L10 PdNi (+1.2% shear strain between [100] and [001]) was studied in DFT (PBE), where its density of electronic states g(E) within roughly 0.2 eV on either side of the Fermi level equals 1.670 states/eV per atom, its Fermi velocity averaged over the Fermi surface equals 2.713 10⁵ m/s, its spin polarization ratio near the Fermi energy equals -77.00 %, its maximum local spin moment equals 0.774 Bohr magnetons, its E_strain equals 0.632 meV/atom and its shear stress σ_s equals 1.263 GPa.

Au was studied in DFT (r2SCAN), where its density of electronic states g(E) within roughly 0.2 eV on either side of the Fermi level equals 0.271 states/eV per atom, its Fermi velocity averaged over the Fermi surface equals 14.22 10⁵ m/s, its modulus of rigidity (Hill average) equals 18.79 GPa, its Hill-averaged Young's modulus equals 54.18 GPa, its elastic modulus C11 equals 170.0 GPa and its elastic modulus C12 equals 147.7 GPa. When it is measured, the shear modulus is 27.5 GPa, the Young's modulus is 74.5 GPa (electrodeposit), the C11 is 186 GPa (single crystal, 298 K, adiabatic) and the C12 is 159 GPa (fcc).

Within PET-OMat-S (machine-learned potential), Fe2BiAsO6 (R3) (+2% biaxial strain in the (0001) plane) is found to have an atomic volume of 14.0 Å³/atom.

Within DFT (PBE), orthorhombic TaPb2ScO6 (Amm2) (+2.4% biaxial strain in the (010) plane) is found to have a theoretical smallest direct gap of 2.985 eV.

orthorhombic Co6Mn (Cmcm) was studied in vdW-DF-cx (remark: doubtful), where its magnetic moment per atom equals 0.84 Bohr magnetons per atom.

Within PET-MAD-S 1.6 (machine-learned potential), monoclinic SnSi3C4 (Cm) (remark: without LO-TO splitting) is found to have a highest Γ-point phonon frequency of 843 1/cm.

Within DFT (PBEsol), monoclinic WSnO5 (Pm) is found to have a formation energy from the elements of -1.85 eV/atom.

InP (-0.5% uniaxial strain along [110]) was studied in DFT (PBEsol), where its atomic volume equals 25.3 Å³/atom. As measured, unstrained InP (F-43m) has a volume of 25.41 Å³/atom (diffraction).

cubic Mg3As2 (Pn-3m) was studied in DFT (PBEsol), where its min. optical phonon freq. at Γ (imag. as negative) equals -49.22 1/cm.

Within PET-OMat-S (machine-learned potential), monoclinic Bi3As (Cm) is found to have a min. optical phonon freq. at Γ (imag. as negative) of 48.69 1/cm.

Within DFT (PBE), rhombohedral LiF2H (R-3m) is found to have a theoretical smallest direct gap of 8.270 eV.

Within DFT (PBEsol), monoclinic AlGa2ScO6 (Cm) is found to have an electron effective mass of 0.34 mₑ.

Within PET-OMAD-S (machine-learned potential), hexagonal CaHCl (P6_3/mmc) is found to have a formation energy from the elements of -1.52 eV/atom. In the lab, CaHCl (P4/nmm) shows a formation enthalpy of -504.2 kJ/mol (at 298 K).

Ta5NbC3N3 (Imm2) was studied in DFT (PBEsol), where its unit-cell parameter a equals 5.849 angstrom, its b lattice parameter equals 9.058 angstrom, its c lattice constant equals 5.255 angstrom, its density ρ equals 12.83 g cm⁻³ and its avg. NN distance r_NN equals 2.100 angstrom.

trigonal Ga2AlIn3P6 (P31m) (-1% biaxial strain in the (0001) plane) was studied in optB86b-vdW, where its electron effective mass equals 0.13 mₑ.

MgPb (Pmma) was studied in DFT (PBE), where its atomic volume equals 27.0 Å³/atom.

tetragonal MoTiN2 (P4/mmm) was studied in optB86b-vdW, where its density of electronic states g(E) within roughly 0.2 eV on either side of the Fermi level equals 0.590 states/eV per atom and its Fermi velocity averaged over the Fermi surface equals 5.287 10⁵ m/s.

orthorhombic TaNaO3 (Pnma) was studied in DFT (PBEsol), where its orientationally averaged effective hole mass (harmonic average) equals 1.922 mₑ.

trigonal MnCu2N2 (P-3m1) was studied in DFT (r2SCAN), where its density of electronic states g(E) within roughly 0.2 eV on either side of the Fermi level equals 0.218 states/eV per atom, its spin polarization ratio near the Fermi energy equals 44.43 % and its maximum local spin moment equals 2.573 Bohr magnetons.

AgI (F-43m) (-3% biaxial strain in the (001) plane) was studied in PBEsol+D3, where its theoretical E_g equals 1.16 eV. Experiment gives unstrained AgI (γ, F-43m) a band gap of 2.85 eV.

chalcopyrite GaCuSe2 (at 4 GPa) was studied in DFT (PBEsol), where its unit-cell parameter a equals 5.499 angstrom, its c lattice constant equals 10.94 angstrom, its density ρ equals 5.849 g cm⁻³, its avg. NN distance r_NN equals 2.362 angstrom, its smallest first-neighbour distance of gallium equals 2.408 angstrom and its distance from gallium to the furthest atom in its first coordination sphere equals 2.408 angstrom. As measured, GaCuSe2 (chalcopyrite, I-42d) at ambient pressure has a density of 5.56 g/cm³. As measured, GaCuSe2 (I-42d) at ambient pressure has a = 5.607, c = 10.99 Å.

Within PBE+U, monoclinic ZnGdRbF6 (P2_1/m) is found to have an atomic volume of 16.4 Å³/atom.

hexagonal NbTiCN (P-6m2) was studied in DFT (PBE), where its theoretical E_g equals 0.00 eV.

tetragonal Al6WNb (P4/mmm) (at 16 GPa) was studied in DFT (PBEsol), where its atomic volume equals 13.9 Å³/atom.

rhombohedral NaAsF6 (R-3) was studied in DFT (r2SCAN), where its formation energy from the elements equals -2.55 eV/atom.

Within DFT (PBE), trigonal Cd6SSe3Te2 (P3m1) is found to have a theoretical E_g of 0.00 eV.

trigonal B2NAs (P3m1) was studied in PET-OMat-S (machine-learned potential), where its formation energy from the elements equals 0.16 eV/atom.

Within HSE06@PBE, orthorhombic AlBN2 (Cmm2) is found to have a theoretical E_g of 3.51 eV.

Within DFT (r2SCAN), Co8SiGe3 (P-6m2) (at 7.5 GPa) is found to have an atomic volume of 10.6 Å³/atom.

Within DFT (PBEsol), a nanosheet of WTe2 (-0.8% biaxial strain in its plane) is found to have a min. optical phonon freq. at Γ (imag. as negative) of 121.8 1/cm.

Within DFT (PBEsol), hexagonal LuLaO3 (P6_3/mmc) is found to have a θ_D from the mean sound velocity of 373.6 K.

Li5F3Cl2 (R-3m) (at 1.5 GPa) was studied in DFT (r2SCAN), where its electron effective mass equals 0.76 mₑ.